the Fe-Ag compound FeAg (#123) was studied in MACE-MPA-0 (machine-learned potential), where its elastic stiffness constant C44 equals 69.20 GPa. zinc telluride (ZnTe) (#216) ((001) biaxial strain, ε = +2.25%) was studied in MACE-MPA-0 (machine-learned potential), where its atomic volume equals 30 Å3/atom. In experiments on unstrained ZnTe (F-43m), the volume is 28.22 Å³/atom (diffraction). the La-Y compound LaY (#194) (at 4 gigapascals) was studied in DFT (LDA), where its atomic volume equals 29 Å3/atom. Te (#12) was studied in DFT-PBE, where its lattice parameter a equals 7.659 Å, its unit cell dimension b equals 4.418 Å, its cell parameter along the c axis equals 5.847 Å, its mass per unit volume equals 6.426 g cm⁻³, its mean distance to the closest neighbouring atom equals 3.099 Å and its angle β between the conventional lattice vectors a and c equals 90.31 deg. When Te (hexagonal-rhombohedral, P3121) is measured, the density is 6.25 g/cm³. Zn₃O₂S (#44) was studied in DFT-PBE, where its enthalpy of formation equals -1.2 eV atom⁻¹. scandium indium gallium oxide (ScInGa₂O₆) (#146) ((0001) biaxial strain, ε = +1.5%) was studied in MACE-MPA-0 (machine-learned potential), where its atomic volume equals 11 Å3/atom. NaLiAl2O4 (C2/m) was studied in DFT-PBEsol, where its Debye temperature (elastic) equals 856.7 K. Within DFT-PBEsol, calcium palladium germanide (CaPd₂Ge₂) (#139) ((001) biaxial strain, ε = -1.5%) is found to have an electronic density of states near the Fermi level (within about 0.2 eV) of 0.535 states/eV per atom and an average in-plane stress (tensile positive) of -1.632 GPa. h-BN (P63/mmc) (+1% uniaxial strain along [1-100]) was studied in GW (G0W0@LDA), where its theoretical minimum vertical band gap equals 4.910 eV. Measurements on BN (hexagonal (h-BN), P63/mmc) find a smallest direct gap of 6.4 eV (film, 300 K, photocurrent spectroscopy). Within DFT-r2SCAN, AuGaSe2 (P-3m1) is found to have an enthalpy of formation of -0.1 eV atom⁻¹. scandium lutetium aluminum oxide (ScLuAl₂O₆) (#51) (at 2 gigapascals) was studied in DFT-PBEsol, where its theoretical bandgap energy equals 3.7 eV. Within rev-vdW-DF2, Ge₂V₂Te₅ (#164) is found to have an enthalpy of formation of -0.1 eV atom⁻¹. Ga₈Te₃Se₃S₂ (#6) was studied in PET-MAD-S 1.6+D3(BJ) (machine-learned potential), where its enthalpy of formation equals -0.6 eV atom⁻¹. Within GFN1-xTB (tight binding), TaMo3S8 (P-6m2) (+4.5% uniaxial strain along [0001]) (remark: doubtful: it relaxed to a cell whose proportions differ from the given one's by over 8%) is found to have an atomic volume of 18 Å3/atom. Within DFT (LDA), a freestanding sheet of Ge₄P₂BrCl (uniaxial ΔL/L0 = +3% along the in-plane direction orthogonal to a shortest lattice vector) (remark: doubtful) is found to have an E_vac − E_CBM of 4.5 eV. Within DFT-PBE, Cd₂SeTe (#26) is found to have an atomic volume of 33 Å3/atom.